With r²SCAN, we obtain for ZrVP (Pnma, #62) (remark: doubtful: it includes the strain energy of another functional's geometry) a ΔEf of -1.21 eV atom⁻¹.

With MACE-MPA-0+D3(BJ) (machine-learned potential), we obtain for the (010) surface of Li3Ga2AlO6 (C2/m) (8.6 Å film) a surface formation energy of 1.98 J/m².

With GGA-PBE, we obtain for Si substituting for Ge in B20 CoGe (P213) (1 in 16) a unit-cell parameter a of 4.623 Å, an average distance from the dopant site to its 13 nearest neighbors of 2.629 Å and a relative variation of the volume per atom of -0.842 %.

Calculations on the (0001) face of beta-Ge₃N₄ (7.7 Å thin film) with revPBE+D3(BJ) (remark: doubtful: it includes the strain energy of another functional's geometry) yield a surface formation energy of 2.33 J/m².

With DFT-LDA, we obtain for a sheet of PAsO₄ (Pnma, #62) (2 monolayers) a calculated electronic band gap of 4.17 eV.

With PET-OMat-S (machine-learned potential), we obtain for Sn₄Hf₃GeN₈ (Pm, #6) a shear modulus (VRH average) of 37.08 GPa, an E_Hill of 96.19 GPa, a largest normal-mode wavenumber at the simulation cell's Brillouin-zone center of 786.6 cm⁻¹, a mixing energy relative to SnGeN₂ and SnHfN₂ in the Ima2 structure of 6.823 meV/atom, a νH of 0.297 and a polycrystalline longitudinal sound velocity of 4.149 km s⁻¹.

Calculations on tantalum at the tungsten position (site 1 of 3) in ordered W₀.₇₅Mo₀.₂₅O₃ (P4, #75) (site fraction 1/6) with PET-MAD-S 1.6 (machine-learned potential) yield an energy of substitution of -0.74 eV.

Calculations on purple gold (AuAl₂) with GGA-PBEsol yield a volume per atom of 18.0 Å³/atom. Experimentally, it has a volume of 18.00 Å³/atom (diffraction).

Calculations on the (010) face of ordered ZrSi₀.₅Ge₀.₅ (P2₁/m, #11) (3.9 Å thin film) with PW91 yield a workfunction of 3.65 eV.

Calculations on MnBiSbTe₄ (R3m, #160) with DFT-LDA yield a maximum site-projected spin moment of 4.565 μB.

With PET-OMat-S (machine-learned potential), we obtain for a neutral tungsten monovacancy (site 2 of 2) in NbW₃Se₈ (P6̄m2, #187) (relative to the pure elements, supercell of 36 atoms) (remark: doubtful: it includes the strain energy of another functional's geometry) a formation enthalpy of 4.05 eV.

Calculations on phosphorus at the oxygen position (1-fold site) in Pb₂CuTeO₆ (I4/m, #87) (site fraction 1/30) with r2SCAN+rVV10 yield a net spin magnetic moment per cell of 6 μB and a maximum site-projected spin moment of 0.636 μB.

With r²SCAN, we obtain for the (0001) face of hcp Cu (P6₃/mmc, #194) (8.4 Å thin film) a workfunction of 4.80 eV. As measured, Cu (phase not stated) has a work function of 4.48 eV (mean of literature values, surface cleanliness less certain).

With vdW-DF-cx, we obtain for germanium at the aluminum position in LiRhAl₂ (Fm3̄m, #225) (site fraction 1/16) (remark: doubtful: it includes the strain energy of another functional's geometry) an energy of substitution of 0.52 eV.

With GGA-PBEsol, we obtain for F substituting for O (site 5 of 6) in CaFe2Si4O12 (C2) (1 in 24) (remark: not the ground state) an energy of substitution of -0.46 eV.

Calculations on CdTiO₃ (R32, #155) with GGA-PBEsol yield an εs of 61.0. As measured, CdTiO3 (phase not stated) has a static permittivity of 200 (293 K).

Calculations on germanium at the boron position (site 3 of 3) in AlBP₂ (P3m1, #156) (site fraction 1/9) with GGA-PBEsol yield an energy of substitution of 0.05 eV.

Calculations on TiGeO₄ (Cmmm, #65) with GGA-PBEsol (remark: doubtful) yield an εs of 66.5.

Calculations on the (010) face of ordered In₀.₅Ga₀.₂₅Al₀.₂₅As₀.₇₅P₀.₂₅ (Cm, #8) (4.1 Å thin film) with PBE0@PBE yield an ionization potential (IP) of 6.06 eV.

With PET-OMat-S+D3(BJ) (machine-learned potential), we obtain for Mg2SnSiN4 (Pc) a shear modulus (VRH average) of 68.12 GPa, an E_Hill of 176.2 GPa, a νH of 0.293, a polycrystalline longitudinal sound velocity of 7.376 km s⁻¹, a shear sound speed (polycrystalline) of 3.990 km s⁻¹ and a Debye characteristic temperature from elastic data of 575.9 K.

Calculations on the (100) surface of TiNbO4 (I-4m2) (3.9 Å film) with GGA-PBE yield a workfunction of 3.99 eV.

With GGA-PBEsol, we obtain for lead at the scandium position in a sheet of ScSbS₃ (14.3% Pb doping) (remark: doubtful) an ionization potential (IP) of 6.38 eV.

Calculations on the (100) face of HfSi₄C₅ (I4̄, #82) (7.1 Å thin film) with GGA-PBE (remark: doubtful: the gap is so narrow that the bands may be crossed or inverted) yield a calculated minimum direct band gap of 0.194 eV.

With PW91, we obtain for tin at the aluminum position (next to 8 Al and 4 Mo) in NbMoAl₆ (P4/mmm, #123) (site fraction 1/24) (remark: doubtful: it includes the strain energy of another functional's geometry) an energy of substitution of 1.54 eV.

Calculations on the (110) surface of rock-salt HfC (Fm-3m) (9.8 Å film) with GGA-PBE yield a workfunction of 3.51 eV. In the lab, HfC (Fm-3m) shows a work function of 3.47 eV (298 K).

Calculations on ordered In₀.₂Ga₀.₂Al₀.₆P₀.₄As₀.₆ (Cm, #8) with MACE-MPA-0 (machine-learned potential) yield a shear modulus (VRH average) of 35.02 GPa, an E_Hill of 91.45 GPa, a largest normal-mode wavenumber at the simulation cell's Brillouin-zone center of 398.4 cm⁻¹, a mixing energy relative to Ga₂Al₃P₂As₃ and In₂Al₃P₂As₃ in the Cm structure of 1.689 meV/atom, a νH of 0.306 and a Vickers hardness HV from an empirical formula of 5.289 GPa.

Calculations on zincite (ZnO) with DFT-LDA yield a calculated maximum bandgap in the neighbourhood of the Fermi energy of 0.667 eV and a calculated HOMO-LUMO gap of 0.667 eV. In experiments on it, the band gap is 3.2 eV (bulk).

With r²SCAN, we obtain for silicon at the nitrogen position (site 2 of 6) in ordered Ga₀.₈₇₅Al₀.₁₂₅N (Cm, #8) (site fraction 1/24) a net spin magnetic moment per cell of 1 μB and a maximum site-projected spin moment of 0.169 μB.

Calculations on Sb2NbVO10 (Pm) with GGA-PBE yield a volume per atom of 15.6 Å³/atom.

Calculations on a sheet of LiCuBr₂ (P4̄m2, #115) (1 layer thick) with SevenNet-l3i5+D3(BJ) (machine-learned potential) yield a cleavage energy of 0.34 J/m².

Calculations on Zn₆Se₃TeS₂ (P2, #3) with GGA-PBEsol yield a hole eff. mass (directional harmonic avg.) of 0.356 m0, a shear modulus (VRH average) of 34.88 GPa, an E_Hill of 90.21 GPa, a largest normal-mode wavenumber at the simulation cell's Brillouin-zone center of 295.6 cm⁻¹, a mixing energy relative to Zn₂SeTe and Zn₂SeS in the P2 structure of 13.35 meV/atom and a νH of 0.293.

With r2SCAN+rVV10, we obtain for the (001) face of CuS₂ (Pa3̄, #205) (11.4 Å thin film) a workfunction of 5.31 eV.